Crystal & Symmetry & Case & Method & Remark & Computed band-gap energy [eV] & measured \\
\hline
tetragonal Sc$_{2}$AlGaN$_{4}$ & P4/mmm, tetragonal & 1/1 SL & PBE & - & 0.17 & - \\
monoclinic SbAsSSeI$_{2}$ & P2$_{1}$, monoclinic & 2/2 SL & optB88-vdW & - & 1.27 & - \\
WSeTe & - & sheet, two layers, parallel, Te over a hollow & optB86b-vdW & - & 0.94 & - \\
PtS$_{2}$ & - & freestanding sheet, bilayer, 0° twist, S atop S & LDA & - & 1.24 & - \\
orthorhombic BeBrCl & Pbam, orthorhombic & 1/1 SL & PBE+D3(BJ) & - & 5.66 & - \\
C15 YIr$_{2}$ & Fd-3m, cubic & - & PBE & - & 0.00 & band gap = 0 eV (a metal, no gap) \\
PbBi$_{2}$Te$_{4}$ & - & freestanding sheet, two stacked monolayers, same orientation, tellurium above deeper-lying tellurium & HSE06 & - & 0.96 & - \\
In4AlGaN6 & Pc & 2 + 2 superlattice & PBE+D3 & - & 0.21 & - \\
CdBr$_{2}$ & - & freestanding sheet, bilayer, 0° twist, Br atop Br & HSE06 & - & 4.33 & - \\
2H-GaSb & - & - & PBEsol & doubtful: the gap is so narrow that the bands may be crossed or inverted & 0.02 & GaSb (P63mc): band gap = 0.84 eV (nanostructure, monochromated valence EELS onset) \\
WSe$_{2}$ & - & freestanding sheet & HSE06@PBE & - & 2.21 & - \\
monoclinic Mg$_{2}$SnGeO$_{6}$ & Pm, monoclinic & 2/2 SL & LDA & - & 0.00 & - \\